Simulation summary

r2SCAN meta-GGA run on BaCd2C3N6 (#12) finished: atomic volume = 15.1 Å^3/atom
r2SCAN+rVV10 run on ZnIrF6 (R-3) finished: atomic volume = 12.0 Å^3/atom
PET-OMat-S (machine-learned potential) run on Ag2Al (Cm) finished: atomic volume = 17.0 Å^3/atom
DFT (PBEsol) run on theta-Al2O3, at 4.5 GPa finished: atomic volume = 9.2 Å^3/atom [experimental value: Al2O3 (C2/m) at ambient pressure: volume 9.37 Å³/atom (diffraction)]
DFT-LDA run on Cu2Sb (Fm-3m) finished: atomic volume = 17.1 Å^3/atom [experimental value: Cu2Sb (P4/nmm): volume 16.28 Å³/atom (diffraction)]
rev-vdW-DF2 run on InCdBiBr4Cl2 (#5) finished: atomic volume = 34.4 Å^3/atom
PET-OMat-S (machine-learned potential) run on Zr3Au6Fe2Co (#12) finished: atomic volume = 16.8 Å^3/atom
r2SCAN+D3(BJ)-ATM run on In3AlAs4 (#156) finished: atomic volume = 26.7 Å^3/atom
r2SCAN+D3(BJ)-ATM run on Sb2S5 (C2/c) finished: atomic volume = 24.4 Å^3/atom
HSE06 hybrid DFT run on Nb10CoRh (#12), -3% biaxial strain in the (100) plane finished: atomic volume = 16.4 Å^3/atom
r2SCAN meta-GGA run on LiCuInAlTe4 (#82) finished: atomic volume = 30.0 Å^3/atom
r2SCAN+SOC run on Pt6SnPb5 (#155) finished: atomic volume = 21.8 Å^3/atom
rigid-ion Morse (force field) run on SiO2 (#40) (remark: doubtful) finished: atomic volume = 17.0 Å^3/atom [experimental value: SiO2 (P3221): volume 12.56 Å³/atom (diffraction)]
HSE06 hybrid DFT run on KAs4O6Cl (P6/mmm) finished: atomic volume = 18.3 Å^3/atom [experimental value: volume 17.68 Å³/atom (diffraction)]
r2SCAN meta-GGA run on GaAl2BAs4 (#160) finished: atomic volume = 20.6 Å^3/atom
DFT-LDA run on ZrTaMo2 (#225) finished: atomic volume = 16.6 Å^3/atom